We ran modified Tersoff (force field) on c-silicon and found that its B0 is 101 GPa. In the lab, it shows a bulk modulus of 97.8 GPa.

We ran GGA-PBE on K5NaS3 in #189 and found that its ΔHf is -0.90 eV atom⁻¹.